Calculated properties

compound & symmetry & case & theory & remark & result & experiment \\
\hline
TiHfPbCaO6 & Pm & at 12 gigapascals & r²SCAN & doubtful: the cells may differ in a second way, such as a distortion that only some of them made, so their differences needn't come from the stated change & orientationally averaged effective hole mass (harmonic average) 0.842 m_e & - \\
LiAsF6 & R-3 & under +1.12% shear between [11-20] and [1-100] & GGA-PBEsol & - & E_strain 0.081 meV per atom; τ 0.210 GPa & - \\
Cu2Co3Ni3 & R-3m & at 5 GPa & GGA-PBE & - & net magnetization 0.82 μB per atom & - \\
ZrAl2PbO6 & P4/mmm & at 16 gigapascals & GGA-PBEsol & - & volume per atom 9.5 Å3/atom & - \\
Ni3CdK4F12 & R-3m & - & r²SCAN & - & net magnetization 0.30 μB per atom & - \\
AlInO3 & P63/mmc & (0001) plane strained biaxially by +1% & GGA-PBEsol & - & strain along the (0001) plane normal -0.879 % & - \\
PbSe & Cmcm & at 1 gigapascals & rev-vdW-DF2 & - & volume per atom 27.9 Å3/atom & PbSe (Fm-3m) at ambient pressure: volume = 28.71 Å³/atom (diffraction) \\
SnO & - & nanosheet, in-plane uniaxial ε = +0.8%, ⊥ shortest lattice translation & GGA-PBEsol & - & ⟨dNN⟩ 2.222 Å; geometric thickness (center to center of the outermost atoms) 2.352 Å; minimum first-shell distance around O 2.222 Å; distance from O to its farthest first-shell neighbor 2.229 Å; resulting in-plane strain in the transverse direction -0.845 % & - \\